First-principles data

Crystal; Symmetry; Functional; v_L (polycrystal) [km s⁻¹]; Speed of sound (shear waves, polycrystal) [km s⁻¹]; θ_D from elastic constants [K]; lab value
cubic gallium nitride; -; PET-OMat-S (machine-learned potential); 7.204; 4.233; 614.4; GaN (P63mc): longitudinal speed of sound 7.799 km/s (single crystal, average of measured single-crystal elastic constants), transverse speed of sound 4.44 km/s (from the single-crystal elastic constants), Debye temperature 600 K (298 K)
silver; -; EAM (force field); 3.706; 1.688; 219.8; longitudinal speed of sound 3704 m/s (isotropic, derived from tabulated elastic moduli), transverse speed of sound 1.61 km/s (polycrystal, 295 K), Debye temperature 214 K (from elastic constants)
CsKTl₂O₂; P-1; PBEsol; 2.266; 1.273; 142.9; -
CoCu3; Pm-3m; MEAM (force field); 5.204; 2.705; 396.0; -
Al₂In₂PAs₂Sb; Pmm2; MACE-MPA-0 (machine-learned potential); 4.664; 2.463; 273.6; -
zinc-blende boron phosphide; F-43m; PBEsol; 11.35; 7.380; 1066; Debye temperature 950 K (calorimetric, T→0 limit from published cryogenic heat capacities)
zinc telluride; -; PBEsol; 3.821; 2.053; 224.9; longitudinal speed of sound 3.8 km/s (298 K), Debye temperature 220 K
In8Al2P6Sb3As; Pm; PET-MAD-S 1.6 (machine-learned potential); 4.399; 2.354; 259.6; -
ZnCdSn₂O₆; R3; AM05; 5.378; 2.554; 370.1; -
Li₄Al₃GaC₄; P-43m; PBEsol; 9.893; 6.501; 989.9; -
AlIn₃Ga₂N₆; P1; GFN1-xTB (tight binding); 4.960; 2.591; 351.6; -
lead fluoride; Fm-3m; PET-MAD-S 1.6 (machine-learned potential); 3.716; 1.796; 232.1; longitudinal speed of sound 3.431 km/s (fluorite, 300 K, Hill average of single-crystal elastic constants, ultrasonic pulse), transverse speed of sound 1.717 km/s (fluorite, single crystal, 300 K, Hill average of single-crystal constants, ultrasonic pulse), Debye temperature 218.8 K (fluorite, 298 K, from elastic constants, from room-temperature elastic constants, Hill average, resonance)
Sc₈InGaAl₂N₁₂; P-1; PBE; 8.741; 5.115; 759.8; -
InGa₂Al₃P₆; Cm; PET-MAD-S 1.6 (machine-learned potential); 6.319; 3.612; 431.7; -
In₃GaSb₄; P-43m; WC; 3.641; 1.967; 202.5; -
In₁₀AlGaN₁₂; I-42m; PET-OMat-S (machine-learned potential); 5.684; 3.075; 412.6; -